Simulation summary

With r2SCAN, we obtain for Li5Nb5W3O24 (R3) a calculated band gap of 3.5 eV.
With HSE06, we obtain for CuZnGeSi2As5 (Cm) a calculated band gap of 0.0 eV.
Measurements on PtSbS (P213) find a band gap of 0 eV (a metal, no gap). Calculations on PtSbS (P213) with r2SCAN yield a calculated band gap of 0.0 eV.
Calculations on Hg2As3I (C2/c) with HSE06 yield a calculated band gap of 1.4 eV.
With HSE06, we obtain for PbHg2Br3Cl3 (R3) a calculated band gap of 2.2 eV.
Calculations on RbZnScTe3 (Cmcm) with HSE06 yield a calculated band gap of 1.7 eV.
With r²SCAN+rVV10, we obtain for CsTlTe (P3m1) a calculated band gap of 1.8 eV.
With HSE06, we obtain for BaYCuS3 (Cmcm) a calculated band gap of 2.1 eV.
Calculations on SrPtCl6 (R-3m) with HSE06 yield a calculated band gap of 2.8 eV.
With r²SCAN+rVV10, we obtain for CdSn2Br6 (C2/m) a calculated band gap of 2.8 eV.
In the lab, YCuTe2 (low-temperature trigonal, P-3m1) shows a band gap of 0.6 eV (ceramic). Calculations on YCuTe2 (P6_3mc) with HSE06 yield a calculated band gap of 1.3 eV.
Calculations on Be2SiC2 (P4_2/nmc) with r2SCAN yield a calculated band gap of 1.2 eV.
In experiments on PdIn (B2, Pm-3m), the band gap is 0 eV (a metal, no gap). Calculations on PdIn (P6/mmm) with r²SCAN+rVV10 yield a calculated band gap of 0.0 eV.
Measurements on AgO (P21/c) find a band gap of 1.1 eV (upper end of a quoted experimental range). With HSE06, we obtain for tetragonal AgO a calculated band gap of 0.9 eV.
With G0W0 with spin-orbit coupling, we obtain for Ba2NH (P6_3/mmc) a calculated band gap of 2.6 eV.
With evGW0, we obtain for K2PtSe2 (Immm) a calculated band gap of 2.4 eV.
Calculations on CsMgBr3 (Pm-3m) with HSE06 yield a calculated band gap of 3.8 eV.
Calculations on Zn4Ge3Mo3O16 (Pmc2_1) with r2SCAN yield a calculated band gap of 2.1 eV.
As measured, PbF2 (phase not stated) has a band gap of 5.8 eV (300 K). With HSE06, we obtain for PbF2 (P-3m1) a calculated band gap of 3.3 eV.
Calculations on Hg2As3Br (C2/c) with HSE06 yield a calculated band gap of 1.5 eV.
Calculations on Na3VTe4 (I-43m) with HSE06 yield a calculated band gap of 0.8 eV.
With HSE06, we obtain for NaAlTe2 (I4/mcm) a calculated band gap of 2.1 eV.
With r2SCAN, we obtain for LiYRh4 (F-43m) a calculated band gap of 0.0 eV.
With HSE06, we obtain for CdICl (P3m1) a calculated band gap of 3.0 eV.